First-principles data

With rSCAN, we obtain for a sheet of TiSTe (+0.75% uniaxial strain in its plane, at right angles to a shortest lattice vector) a density of states within about 0.2 eV of the Fermi energy of 0.253 states/eV per atom. With DFT (PBEsol), we obtain for VNbO4 [I41md] ([001] axis strained by -4.5%, remaining dimensions unchanged) a mean nearest-neighbour distance of 1.931 Å, a shortest V–neighbor distance in the first coordination shell of 1.921 Å and a d_max from V to its first coordination shell of 1.942 Å. With SevenNet-l3i5 (machine-learned potential), we obtain for gallium antimonide (GaSb) (+1% equibiaxial strain in (001)) a volume per atom of 30 Å^3/atom. Calculations on Zn2STe [P-4m2] with rev-vdW-DF2 yield an effective mass of electrons of 0.10 mₑ. With r2SCAN+rVV10, we obtain for Sn2FeMn5 [Amm2] (remark: doubtful: it includes the strain energy of another functional's geometry) a formation energy per atom of 0.0 eV per atom. Calculations on TiTaHf2N4 [Cmmm] with DFT (PBE) yield a volume per atom of 11 Å^3/atom. Calculations on TiSiC2 [P3m1] (ε_[1-100] = +1.5%, uniaxial) with r2SCAN meta-GGA yield an a-axis lattice constant of 3.223 Å, a c of 10.58 Å, a ρ of 3.519 g cm⁻³, a mean nearest-neighbour distance of 1.940 Å, a shortest Si–neighbor distance in the first coordination shell of 1.888 Å and a d_max from Si to its first coordination shell of 1.957 Å. Calculations on Al2BiLuO6 [R3] (+2.4% equibiaxial strain in (0001)) with DFT (PBE) yield a volume per atom of 11 Å^3/atom. Calculations on NbTa2Si6 [C222] (-1.5% equibiaxial strain in (001)) with DFT (PBE) yield an a-axis lattice constant of 4.735 Å, a unit-cell parameter b of 8.205 Å, a c of 6.635 Å, a ρ of 8.031 g cm⁻³, a mean nearest-neighbour distance of 2.583 Å and a shortest Nb–neighbor distance in the first coordination shell of 2.611 Å. Calculations on orthorhombic CaCl2 [Pnnm] with r2SCAN+D4 yield a calculated minimum direct band gap of 6.072 eV. In the lab, it shows a band gap of 10.5 eV (single crystal, XPS and quantum yield). With DFT (PBEsol), we obtain for AlGa4Sb5 [I-4] a volume per atom of 29 Å^3/atom. With MACE-MPA-0+D3(BJ) (machine-learned potential), we obtain for mercury(II) oxide (HgO) [P3221] (ε_[1-100] = -0.75%, uniaxial) a strain-induced change in total energy of 0.141 meV per atom and a uniaxial stress (tension positive) of -0.360 GPa. With SevenNet-0 (machine-learned potential), we obtain for 19H-SiC [P3m1] (-0.5% biaxial strain in the (10-10) plane) a volume per atom of 10 Å^3/atom. In the lab, unstrained SiC (P3m1) shows a volume of 10.34 Å³/atom (diffraction). With DFT (PBEsol), we obtain for Ruddlesden-Popper barium orthostannate a lowest zone-center optical phonon frequency (negative if imaginary) of 90.01 1/cm. With MACE-MPA-0 (machine-learned potential), we obtain for Sn2InAu2Sb [P-4m2] a volume per atom of 26 Å^3/atom. With r2SCAN meta-GGA, we obtain for PtCo2Fe2 [R3m] a density of states within about 0.2 eV of the Fermi energy of 0.798 states/eV per atom, a near-E_F spin polarization of -62.73 % and a largest on-site spin moment of 3.026 μB. With PET-OMAD-S (machine-learned potential), we obtain for ZnCd3Te4 [Cm] a volume per atom of 33 Å^3/atom. With r2SCAN meta-GGA, we obtain for Pb2RbTlI6 [P4/mmm] (remark: doubtful: it includes the strain energy of another functional's geometry) a formation energy per atom of -1.0 eV per atom. With DFT (PBEsol), we obtain for GeSi5 [P2/m] (at 2 GPa) a volume per atom of 20 Å^3/atom. Calculations on VPtS4 [P2/m] (at 2 GPa) with PBE+D3(BJ) yield a d_max from Pt to its first coordination shell of 2.404 Å and a relative volume change of -3.588 %. Calculations on wurtzite zinc selenide with DFT-LDA yield a volume per atom of 22 Å^3/atom. Measurements on it find a volume of 22.39 Å³/atom (diffraction). With Stillinger-Weber (force field), we obtain for Cd2SeTe [P3m1] (remark: without LO-TO splitting) an ω_max(Γ) of 242 1/cm. Calculations on WTa5N6 [Cm] with DFT (PBEsol) yield a ρ of 14.59 g cm⁻³, a mean nearest-neighbour distance of 2.068 Å, an a-axis lattice constant of 10.34 Å, a unit-cell parameter b of 5.774 Å, a c of 5.163 Å and a lattice angle β of the conventional cell of 120.0 degrees. Calculations on GeSi3C4 [Pmm2] (-1% biaxial strain in the (001) plane) with r2SCAN+rVV10 yield a density of states within about 0.2 eV of the Fermi energy of 0.176 states/eV per atom, a strain-induced change in total energy of 2.768 meV per atom and an average in-plane normal stress (+ tensile, − compressive) of -3.676 GPa.